Mn [Im-3m] (at 9 GPa) was studied in MEAM (force field), where its mean atomic volume equals 11.8 Å³ per atom. In the lab, Mn (I-43m) at ambient pressure shows a volume of 12.21 Å³/atom (298 K, diffraction).
ordered GaP0.4As0.6 [R3m] (biaxial ε∥ = -3%, (0001) plane) was studied in PBEsol, where its directional harmonic mean hole mass ⟨1/mh*⟩⁻¹ equals 0.156 m_0, its strain energy Es equals 23.23 meV per atom and its mean biaxial stress (tension positive) equals -5.865 GPa.
Within PET-MAD-S 1.6+D3(BJ) (machine-learned potential), GaSc2N3 [P-3m1] is found to have a K0 of 226 GPa.
Within PBE, NbTiSi4 [F222] (biaxial ε∥ = -2.4%, (010) plane) is found to have a unit cell dimension a of 4.706 Å, a cell length b of 8.404 Å, a lattice parameter c of 8.417 Å, a theoretical density of 5.050 g/cm^3, an average nearest-neighbor distance of 2.493 Å and a shortest bond length from Si to its first coordination sphere of 2.473 Å.
PdPt2Co9 [P4/mmm] was studied in LDA, where its magnetic moment equals 1.32 μ_B/atom.
pyrite-type CdS2 [Pa-3] (+3% strain along [111], no Poisson relaxation) was studied in HSE06@PBE, where its computed band gap Eg equals 2.02 eV.
BiSn5 [R-3m] was studied in PBE, where its ΔHf equals 0.09 eV per atom.
Within PBEsol, ordered In0.5Ga0.5N [P3m1] (uniaxially strained by -1.5% along [1-100]) (remark: doubtful: the gap is so narrow that the bands may be inverted) is found to have a directional harmonic mean hole mass ⟨1/mh*⟩⁻¹ of 0.130 m_0.
SnZrHf2O8 [P-4m2] was studied in PBE (remark: doubtful), where its directional harmonic mean hole mass ⟨1/mh*⟩⁻¹ equals 1.339 m_0.
Within r2SCAN, Zr3NbO8 [I4/mmm] (at a pressure of 3 GPa) is found to have a volume strain εV of -1.107 %.
TiWO5 [Amm2] (+1.5% biaxial strain in the (100) plane, other dimensions held) was studied in LDA, where its density of states within about 0.2 eV of the Fermi energy equals 0.088 states/eV per atom, its strain energy Es equals 9.213 meV per atom and its mean biaxial stress (tension positive) equals 7.470 GPa.
Within r2SCAN, Zn2Y [P6_3/mmc] is found to have a theoretical density of 6.470 g/cm^3, an average nearest-neighbor distance of 2.819 Å, a unit cell dimension a of 5.497 Å, a lattice parameter c of 8.616 Å and an average distance from the Zn site to its 6 nearest neighbors of 2.716 Å.
Hf2W3N5 [R-3m] was studied in RPBE, where its density of states within about 0.2 eV of the Fermi energy equals 0.490 states/eV per atom.
Within PBE, Pd3Ni3Cd2N2 [P4mm] is found to have a theoretical density of 9.397 g/cm^3, an average nearest-neighbor distance of 2.137 Å, a unit cell dimension a of 4.055 Å, a lattice parameter c of 8.039 Å and an average distance from the Cd site to its 12 nearest neighbors of 2.861 Å.
titanium orthosilicate [C2] was studied in rigid-ion Morse (force field), where its lowest zone-center optical phonon frequency (negative if imaginary) equals 14.31 cm⁻¹.
Eu2Mg2Sr3P6 [Pbam] was studied in PBE+U, where its unit cell dimension a equals 11.91 Å, its cell length b equals 13.35 Å and its lattice parameter c equals 4.276 Å.